compound	space group	case	theory	remark	net moment [μB per atom]	experimental value
Sr2Co2O5	P4/mmm	spins ferromagnetic	r²SCAN	-	0.60	-
D03 Fe3Ga	-	moments aligned ferromagnetically	vdW-DF-cx	-	1.48	-
Ca2Fe7AsP3	Pmn21, No. 31	-	PBE	-	0.59	-
Fe3Co3Si2	R3m	-4.5% biaxial strain in the (0001) plane	LDA	-	1.29	unstrained Fe1.5Co1.5Si (alloy, Fm-3m): saturation moment per atom 1.405 μB (1.8 K, SQUID magnetometry)
NdLaSe6	-	sheet	r2SCAN+D3(BJ)	-	0.38	-
ferrous chloride	Fm-3m, No. 225	-	r2SCAN+rVV10	not the ground state	1.33	FeCl2 (R-3m): saturation moment per atom 1.467 μB (single crystal, in a saturating field, 4.2 K, saturation magnetisation above the metamagnetic transition)
BaYMn2O5	P4/mmm, No. 123	-	RPBE	not the ground state	0.88	BaYMn2O5 (P4/nmm): saturation moment per atom 0.1056 μB (powder, magnetization)
ScNi3	Pm-3m, No. 221	-	LDA	-	0.00	-
Cr2Mn3Fe	Amm2	-	PBE	-	0.00	-
RhCo	P-6m2, No. 187	-2.4% biaxial strain parallel to (10-10)	rSCAN	-	1.34	-
Ta3Mn2FeC	Fd-3m, No. 227	-	PBE	-	0.55	-
Ni	Fm-3m	-	PBEsol	-	0.62	saturation moment per atom 0.604 μB (fcc)